compound	space group	system	theory	remark	result	experiment
ordered ZnSi0.25Ge0.75O3	#8	+1% biaxial strain parallel to (010)	HSE06	-	average volume per atom 14 Å³/atom	-
Fe2CoAl2Ga2	#69	-3% biaxial strain parallel to (001)	HSE06	-	DOS within ~0.2 eV of EF 0.171 states/eV per atom	-
Pd3In2	#164	-	MS0	-	DOS within ~0.2 eV of EF 0.455 states/eV per atom	-
V2CrCu	#123	-	PBEsol	without LO-TO splitting	highest phonon wavenumber at q = 0 (without LO–TO splitting) 331 1/cm	-
silicon carbide	#156	-	r2SCAN-L	-	average volume per atom 10 Å³/atom	SiC (24-layer polytype, R3m): volume = 10.37 Å³/atom (diffraction)
HgSb2SeSCl2	#8	-1% biaxial strain parallel to (100)	HSE06	-	average volume per atom 31 Å³/atom	-
Sc4PSeS2	#10	+1% biaxial strain parallel to (100)	PET-OMat-S (machine-learned potential)	-	average volume per atom 19 Å³/atom	-
WSSe	Pm	+0.75% uniaxial strain along [001]	r2SCAN+D3(BJ)	-	maximum first-shell bond length around sulfur 2.418 Å	-
Ge3ZnS4	#166	-	r2SCAN+SOC	doubtful: it includes the strain energy of another functional's geometry	formation energy per atom -0.3 eV atom⁻¹	-
ScTi2Cr3	P4/mmm	+3.6% biaxial strain in the (001) plane	PBEsol	doubtful	average volume per atom 16 Å³/atom	-
Sr2Au2Bi	#65	-	HSE06	-	calculated electronic band gap 0.0 eV	-
Sr2In	#189	-	HSE06	-	isotropic shear modulus μ (Hill approximation) 13.31 GPa; Hill-averaged Young's modulus 33.17 GPa; stiffness matrix element C11 40.57 GPa; stiffness matrix element C12 14.61 GPa; stiffness matrix element C13 15.36 GPa; stiffness matrix element C33 27.57 GPa	-
Hf2RePt	#123	-	PET-OMAD-S (machine-learned potential)	-	stiffness matrix element C44 87.50 GPa; ν_VRH 0.310; longitudinal acoustic velocity (polycrystalline average) 4.166 km/s; polycrystalline transverse sound velocity 2.188 km/s; θD from the mean sound velocity 281.3 K	-
NbAu4	#139	-	r2SCAN	-	formation energy per atom -0.1 eV atom⁻¹	-
CdZn3SSe3	Cm	-	LDA	-	effective mass of electrons 0.09 m₀	-
Au8Ag3	C2/m	-	r2SCAN	-	θD from the mean sound velocity 163.4 K	-